molybdenum (Im-3m, no. 229); r2SCAN meta-GGA; volume per atom: 16 Å3/atom; vs experimental value: volume = 15.59 Å³/atom (diffraction)
IrPt2 (P-3m1, no. 164); DFT (PBEsol); volume per atom: 15 Å3/atom
Ag2ZnSiS4 (Pc, no. 7), -2% uniaxial strain along [001]; DFT-LDA; volume per atom: 20 Å3/atom
GeS2 (Pna21); PBEsol+D3(BJ); volume per atom: 21 Å3/atom; vs experimental value: GeS2 (I-42d): volume = 22.88 Å³/atom (diffraction)
Ba3InO (Pm-3m, no. 221); BLYP; volume per atom: 36 Å3/atom
In3GaSe2S2 (R3m), at 3 GPa; HSE06+D3(BJ); volume per atom: 24 Å3/atom
Hf2WPd (P4/mmm, no. 123); HSE06 hybrid DFT; volume per atom: 18 Å3/atom
γ-TiCu (P4/nmm, no. 129), +3% biaxial strain in the (110) plane; r²SCAN+D3(BJ); volume per atom: 14 Å3/atom; vs experimental value: unstrained TiCu (P4/nmm): volume = 14.22 Å³/atom (diffraction)
LuInV2O8 (I-4, no. 82); PET-OMAD-S (machine-learned potential); volume per atom: 11 Å3/atom
germanium (Pbam, no. 55); r2SCAN meta-GGA; volume per atom: 24 Å3/atom; vs experimental value: Ge (Fd-3m): volume = 22.63 Å³/atom (298 K, diffraction)
cesium orthovanadate (I-42m, no. 121); PET-MAD-S 1.6 (machine-learned potential); volume per atom: 26 Å3/atom
Ga4Al3N3Sb4 (R3m); r2SCAN meta-GGA; volume per atom: 20 Å3/atom
cubic cadmium telluride; r2SCAN meta-GGA; volume per atom: 35 Å3/atom; vs experimental value: volume = 34.01 Å³/atom (diffraction)
Zr3GeO8 (Pmmm, no. 47); r²SCAN+D3(BJ); volume per atom: 12 Å3/atom; vs experimental value: Zr3GeO8 (I-42m): volume = 10.91 Å³/atom (diffraction)
Au3Ag (Pmm2, no. 25); HISS; volume per atom: 18 Å3/atom
AlLa2Y (P4/mmm); DFT (PBEsol); volume per atom: 29 Å3/atom
Cu4Sn2Se3STe2 (P1, no. 1); r²SCAN0; volume per atom: 24 Å3/atom
magnesium selenate (Cmcm, no. 63); DFT (PBEsol); volume per atom: 12 Å3/atom
Ca3Sc2Os (P4/mmm, no. 123); vdW-DF3-opt1; volume per atom: 27 Å3/atom
wurtzite boron phosphide; WC; volume per atom: 12 Å3/atom; vs experimental value: BP (F-43m): volume = 11.77 Å³/atom (diffraction)
CaRh2GaSi (I4mm, no. 107), at 10 GPa; HSE06 hybrid DFT; volume per atom: 16 Å3/atom
tellurium disulfide (R-3m, no. 166); PET-OMAD-S+D3(BJ) (machine-learned potential) (remark: doubtful: it relaxed to a cell whose proportions differ from the given one's by over 8%); volume per atom: 23 Å3/atom
BaMg2S3 (Immm); rMS-RPBEl; volume per atom: 24 Å3/atom
CuGa3P2Se2 (P-4m2, no. 115); r²SCAN+rVV10; volume per atom: 21 Å3/atom
Hf2AlC MAX phase (P63/mmc); DFT (PBEsol); volume per atom: 16 Å3/atom
CaHfGeO5 (C2/c), +1% biaxial strain in the (001) plane; DFT (PBEsol); volume per atom: 13 Å3/atom
ScCoIr2B2 (Cccm, no. 66), -1% biaxial strain in the (010) plane; HSE06 hybrid DFT; volume per atom: 12 Å3/atom
BeCd2Zn5Te8 (R3m, no. 160); MACE-MPA-0 (machine-learned potential); volume per atom: 31 Å3/atom
BiSbIn2O6 (Pmn21); PET-OMat-S (machine-learned potential); volume per atom: 14 Å3/atom
BeZnS2 (Pmn21); DFT-LDA; volume per atom: 16 Å3/atom
PdNi2Ge4 (R-3m); DFT (PBEsol); volume per atom: 15 Å3/atom
Ba2TiSnO6 (Fm-3m, no. 225); DFT (PBEsol); volume per atom: 13 Å3/atom